Computed values

SevenNet-0+D3(BJ) (machine-learned potential) predicts that YScN<sub>2</sub> (space group P4/mmm) has an elastic stiffness c44 of 99.48 GPa, an isotropic Poisson ratio (VRH) of 0.278, a polycrystalline longitudinal sound velocity of 8.022 km s⁻¹, a transverse wave speed c<sub>T</sub> in a polycrystalline solid of 4.446 km s⁻¹ and a Debye temperature Θ<sub>D</sub> from the average sound velocity of 627.0 K.
MACE-MPA-0 (machine-learned potential) predicts that CaFeCoAs2 (space group I-4m2) (remark: doubtful: it relaxed to a cell whose proportions differ from the given one's by over 8%) has an elastic stiffness c44 of 42.01 GPa, an isotropic Poisson ratio (VRH) of 0.258, a polycrystalline longitudinal sound velocity of 4.739 km s⁻¹, a transverse wave speed c<sub>T</sub> in a polycrystalline solid of 2.706 km s⁻¹ and a Debye temperature Θ<sub>D</sub> from the average sound velocity of 353.5 K.
MACE-MPA-0 (machine-learned potential) predicts that CoNi2Cu2 (space group I4/mmm) has an elastic stiffness c44 of 114.9 GPa, an isotropic Poisson ratio (VRH) of 0.298, a polycrystalline longitudinal sound velocity of 5.847 km s⁻¹, a transverse wave speed c<sub>T</sub> in a polycrystalline solid of 3.138 km s⁻¹ and a Debye temperature Θ<sub>D</sub> from the average sound velocity of 463.4 K.
PET-OMat-S (machine-learned potential) predicts that AuYSe<sub>2</sub> (space group P3m1) has an elastic stiffness c44 of 12.32 GPa, an isotropic Poisson ratio (VRH) of 0.344, a polycrystalline longitudinal sound velocity of 2.535 km s⁻¹, a transverse wave speed c<sub>T</sub> in a polycrystalline solid of 1.235 km s⁻¹ and a Debye temperature Θ<sub>D</sub> from the average sound velocity of 136.0 K.
SevenNet-0 (machine-learned potential) predicts that B<sub>2</sub>NP (space group R3m) has an elastic stiffness c44 of 87.23 GPa, an isotropic Poisson ratio (VRH) of 0.358, an empirically estimated Vickers hardness of 11.75 GPa, a polycrystalline longitudinal sound velocity of 10.56 km s⁻¹, a transverse wave speed c<sub>T</sub> in a polycrystalline solid of 4.959 km s⁻¹ and a Debye temperature Θ<sub>D</sub> from the average sound velocity of 806.9 K.
LDA gives GeSb<sub>2</sub>STe<sub>3</sub> (space group R3m) an elastic stiffness c44 of 40.86 GPa and an isotropic Poisson ratio (VRH) of 0.248.
PET-OMat-S+D3(BJ) (machine-learned potential) predicts that GaAl<sub>2</sub>AsSb<sub>2</sub> (space group P3m1) has an elastic stiffness c44 of 27.33 GPa and a maximum zone-centre phonon frequency ω<sub>max</sub> of the modelled cell of 364.6 cm⁻¹.
PET-OMat-S (machine-learned potential) predicts that In<sub>4</sub>AlP<sub>3</sub>As<sub>2</sub> (space group R3m) has an elastic stiffness c44 of 26.26 GPa, an isotropic Poisson ratio (VRH) of 0.277, an empirically estimated Vickers hardness of 4.504 GPa, a polycrystalline longitudinal sound velocity of 4.596 km s⁻¹, a transverse wave speed c<sub>T</sub> in a polycrystalline solid of 2.553 km s⁻¹ and a Debye temperature Θ<sub>D</sub> from the average sound velocity of 284.1 K.
r2SCAN+D3(BJ) predicts that AsP3 (space group R-3m) (remark: doubtful: differences from other cells or methods may come from unequal k-meshes, smearings or other settings) has an elastic stiffness c44 of 65.17 GPa.
PET-OMat-S (machine-learned potential) predicts that PdNiSeTe (space group P3m1) has an elastic stiffness c44 of 13.13 GPa, an isotropic Poisson ratio (VRH) of 0.423, a polycrystalline longitudinal sound velocity of 3.855 km s⁻¹, a transverse wave speed c<sub>T</sub> in a polycrystalline solid of 1.404 km s⁻¹ and a Debye temperature Θ<sub>D</sub> from the average sound velocity of 178.8 K.
PET-OMAD-S (machine-learned potential) gives Zr<sub>2</sub>Si<sub>2</sub>SeS (space group P4mm) an elastic stiffness c44 of 75.18 GPa, an isotropic Poisson ratio (VRH) of 0.236, a polycrystalline longitudinal sound velocity of 6.241 km s⁻¹, a transverse wave speed c<sub>T</sub> in a polycrystalline solid of 3.670 km s⁻¹ and a Debye temperature Θ<sub>D</sub> from the average sound velocity of 468.5 K.
MACE-MPA-0 (machine-learned potential) gives EuGaAl2As (space group P3m1) an elastic stiffness c44 of 12.73 GPa, an isotropic Poisson ratio (VRH) of 0.371, a polycrystalline longitudinal sound velocity of 3.607 km s⁻¹, a transverse wave speed c<sub>T</sub> in a polycrystalline solid of 1.634 km s⁻¹ and a Debye temperature Θ<sub>D</sub> from the average sound velocity of 193.2 K.
SevenNet-l3i5+D3(BJ) (machine-learned potential) gives ZnI2O6 (space group P3) an elastic stiffness c44 of 22.46 GPa and an isotropic Poisson ratio (VRH) of 0.281.
MACE-MPA-0 (machine-learned potential) gives Mo<sub>2</sub>CrN<sub>3</sub> (space group P-6m2) an elastic stiffness c44 of 160.3 GPa and an isotropic Poisson ratio (VRH) of 0.305.
PET-OMAD-S (machine-learned potential) predicts that Nb4C2PS (space group P-6m2) has an elastic stiffness c44 of 143.9 GPa.
SevenNet-l3i5+D3(BJ) (machine-learned potential) predicts that Sr<sub>2</sub>TiMnO<sub>6</sub> (space group P4/mmm) (remark: not the ground state) has an elastic stiffness c44 of 99.59 GPa.
GGA-PBEsol predicts that CsAuO (space group I4/mmm) has an elastic stiffness c44 of 5.46 GPa, an isotropic Poisson ratio (VRH) of 0.333, a polycrystalline longitudinal sound velocity of 2.316 km s⁻¹, a transverse wave speed c<sub>T</sub> in a polycrystalline solid of 1.160 km s⁻¹ and a Debye temperature Θ<sub>D</sub> from the average sound velocity of 130.6 K.
SevenNet-0 (machine-learned potential) predicts that Nb2CO (space group P-6m2) has an elastic stiffness c44 of 71.32 GPa.
SevenNet-0 (machine-learned potential) predicts that Ga<sub>3</sub>Al<sub>2</sub>NP<sub>4</sub> (space group R3m) has an elastic stiffness c44 of 31.12 GPa, an isotropic Poisson ratio (VRH) of 0.335 and an empirically estimated Vickers hardness of 4.729 GPa.
PET-OMat-S (machine-learned potential) predicts that Li<sub>2</sub>MnCoAs<sub>2</sub> (space group P-4m2) has an elastic stiffness c44 of 25.68 GPa, an isotropic Poisson ratio (VRH) of 0.264, a polycrystalline longitudinal sound velocity of 4.540 km s⁻¹, a transverse wave speed c<sub>T</sub> in a polycrystalline solid of 2.572 km s⁻¹ and a Debye temperature Θ<sub>D</sub> from the average sound velocity of 347.0 K.
MEAM (force field) gives PdNi<sub>4</sub> (space group R-3m) an elastic stiffness c44 of 68.14 GPa, an isotropic Poisson ratio (VRH) of 0.316, a polycrystalline longitudinal sound velocity of 5.541 km s⁻¹, a transverse wave speed c<sub>T</sub> in a polycrystalline solid of 2.873 km s⁻¹ and a Debye temperature Θ<sub>D</sub> from the average sound velocity of 419.2 K.
GGA-PBEsol predicts that ScInO3 (space group R32) has an elastic stiffness c44 of 69.81 GPa, an isotropic Poisson ratio (VRH) of 0.326, a polycrystalline longitudinal sound velocity of 6.904 km s⁻¹, a transverse wave speed c<sub>T</sub> in a polycrystalline solid of 3.511 km s⁻¹ and a Debye temperature Θ<sub>D</sub> from the average sound velocity of 509.4 K.
PET-OMAD-S (machine-learned potential) predicts that PdPtTe2 (space group P-3m1) has an elastic stiffness c44 of 20.94 GPa, an isotropic Poisson ratio (VRH) of 0.405, a polycrystalline longitudinal sound velocity of 3.679 km s⁻¹, a transverse wave speed c<sub>T</sub> in a polycrystalline solid of 1.468 km s⁻¹ and a Debye temperature Θ<sub>D</sub> from the average sound velocity of 178.4 K.
PET-OMat-S (machine-learned potential) gives CrFe<sub>4</sub>B<sub>2</sub>Si (space group I4/mcm) an elastic stiffness c44 of 130.5 GPa, a maximum zone-centre phonon frequency ω<sub>max</sub> of the modelled cell of 602.0 cm⁻¹, an isotropic Poisson ratio (VRH) of 0.255, a polycrystalline longitudinal sound velocity of 7.165 km s⁻¹, a transverse wave speed c<sub>T</sub> in a polycrystalline solid of 4.109 km s⁻¹ and a Debye temperature Θ<sub>D</sub> from the average sound velocity of 635.6 K.
MACE-MPA-0 (machine-learned potential) gives MgCd<sub>2</sub>ZnS<sub>4</sub> (space group P3m1) an elastic stiffness c44 of 14.72 GPa, an isotropic Poisson ratio (VRH) of 0.353, a polycrystalline longitudinal sound velocity of 4.521 km s⁻¹, a transverse wave speed c<sub>T</sub> in a polycrystalline solid of 2.157 km s⁻¹ and a Debye temperature Θ<sub>D</sub> from the average sound velocity of 250.5 K.
rigid-ion Morse (force field) gives ZnSnO3 (space group R32) an elastic stiffness c44 of 74.67 GPa, an isotropic Poisson ratio (VRH) of 0.296, a polycrystalline longitudinal sound velocity of 6.145 km s⁻¹, a transverse wave speed c<sub>T</sub> in a polycrystalline solid of 3.309 km s⁻¹ and a Debye temperature Θ<sub>D</sub> from the average sound velocity of 492.5 K.
MACE-MPA-0 (machine-learned potential) gives ZnSiN<sub>2</sub> (space group R3m) an elastic stiffness c44 of 68.48 GPa.
GGA-PBE gives CuAu-ordered AgInSe<sub>2</sub> (space group P-4m2) an elastic stiffness c44 of 19.16 GPa, an isotropic Poisson ratio (VRH) of 0.361, a polycrystalline longitudinal sound velocity of 3.419 km s⁻¹, a transverse wave speed c<sub>T</sub> in a polycrystalline solid of 1.594 km s⁻¹ and a Debye temperature Θ<sub>D</sub> from the average sound velocity of 173.7 K. In the lab, AgInSe2 (I-42d) shows a longitudinal speed of sound of 3.3 km/s (by ultrasonic resonance interference, on a polycrystal). In the lab, AgInSe2 (chalcopyrite, I-42d) shows a Debye temperature of 138 K (single crystal). In the lab, AgInSe2 (tetragonal chalcopyrite, I-42d) shows a transverse speed of sound of 1.515 km/s (ceramic, ultrasonic resonance interference).
SevenNet-l3i5 (machine-learned potential) predicts that YAgF<sub>4</sub> (space group R-3m) has an elastic stiffness c44 of 9.82 GPa, an isotropic Poisson ratio (VRH) of 0.370, a polycrystalline longitudinal sound velocity of 4.352 km s⁻¹, a transverse wave speed c<sub>T</sub> in a polycrystalline solid of 1.977 km s⁻¹ and a Debye temperature Θ<sub>D</sub> from the average sound velocity of 266.1 K.
PET-OMat-S+D3(BJ) (machine-learned potential) predicts that ordered InSe<sub>0.5</sub>S<sub>0.5</sub> (space group P6<sub>3</sub>mc) has an elastic stiffness c44 of 10.15 GPa.
GGA-PBE gives BaAl<sub>2</sub>P<sub>2</sub> (space group P6<sub>3</sub>/mmc) an elastic stiffness c44 of 38.84 GPa, an isotropic Poisson ratio (VRH) of 0.225, a polycrystalline longitudinal sound velocity of 5.741 km s⁻¹, a transverse wave speed c<sub>T</sub> in a polycrystalline solid of 3.418 km s⁻¹ and a Debye temperature Θ<sub>D</sub> from the average sound velocity of 387.2 K.
GGA-PBEsol gives ordered GaAs<sub>0.2</sub>Sb<sub>0.8</sub> (space group I-4) an elastic stiffness c44 of 40.78 GPa.